zinc-blende ZnS in No. 216, ε$_{biax}$ = -1% in the (001) plane by GLLB-SC -> theoretical band gap 3.75 eV [experiment: ZnS (sphalerite, F-43m): band gap = 3.8 eV (p-type)]
Fe2CoMn in P4/mmm by PET-OMat-S (machine-learned potential) -> lowest optical phonon at the zone centre (negative if imaginary) 188.4 cm⁻¹
orthorhombic zinc gallium arsenide ZnGa$_{2}$As$_{2}$ in No. 65 by DFT-r2SCAN -> volume 19.0 Å³ per atom
cubic HfO$_{2}$ in No. 225 by MACE-MPA-0 (machine-learned potential) -> shear modulus (Hill average) 111.1 GPa, Young's modulus (Hill average) 290.0 GPa, energy relative to the P21/c structure 72.88 meV/atom, Poisson's ratio (Hill average) 0.305, longitudinal speed of sound in a polycrystal 6.081 km/s, transverse speed of sound in a polycrystal 3.221 km/s [experiment: HfO2 (P21/c): shear modulus = 109.2 GPa (powder, sonic resonance at room temperature); HfO2 (monoclinic, P21/c): Young's modulus = 246 GPa (ceramic, 298 K); HfO2 (phase not stated): Poisson's ratio = 0.2]